Computed values

r2SCAN run on InCr2As3 [P-6m2] finished: volume = 19 Å³ per atom
HSE06 run on NiO [P63/mmc] finished: calculated band-gap energy = 4.4 eV; vs measured: NiO (rocksalt (cubic), Fm-3m): band gap = 4.3 eV
r2SCAN run on Al2Si [Imma] finished: net magnetic moment μ = 0.0 μB per atom
r2SCAN run on Hf2SiN4 [C2/m] finished: net magnetic moment μ = 0.0 μB per atom
r2SCAN+rVV10 run on Hf3Te5 [P-1] finished: E_form = -0.9 eV/atom
r2SCAN run on MoBaO3 [R-3m] finished: E_form = -2.6 eV/atom; vs measured: MoBaO3 (cubic perovskite, Pm-3m): formation enthalpy = -1228 kJ/mol (powder, 298.15 K, oxygen bomb calorimetry)
r2SCAN+U run on In3NiO6 [Pa-3] finished: E_form = -1.6 eV/atom
r2SCAN+U run on Mg4Mo2O9 [C2/c] finished: B0 = 156 GPa
r2SCAN run on NbLuO3 [P-1] finished: net magnetic moment μ = 0.0 μB per atom
r2SCAN+rVV10 run on Sn3Sc2N4 [P3m1] finished: ρ = 5.23 g/cm³, ΔE vs. competing phases = 65 meV per atom, energy of cohesion = 5.17 eV/atom, D(EF) = 0.18 per eV per atom
r2SCAN+rVV10 run on BaTiB2O6 [P6_3/m] finished: net magnetic moment μ = 0.0 μB per atom
r2SCAN run on Al3ZnO5 [C2/m] finished: E_form = -2.7 eV/atom
r2SCAN run on Co2Mn3Ge5 [C2] (remark: the magnetic order is undecided) finished: net magnetic moment μ = 0.9 μB per atom
r2SCAN+rVV10 run on CoFe3Ge2 [P3m1] finished: E_form = 0.0 eV/atom
r2SCAN+rVV10 run on IrPt2CoTe6 [P2/m] finished: net magnetic moment μ = 0.1 μB per atom
r2SCAN+U run on CuAlCrO4 [C2/c] finished: maximum local moment m_max = 2.39 μ_B, μ_0M_s = 0.34 T, energy gain of the FM state over the most stable alternative spin configuration = -73.9 meV per magnetic atom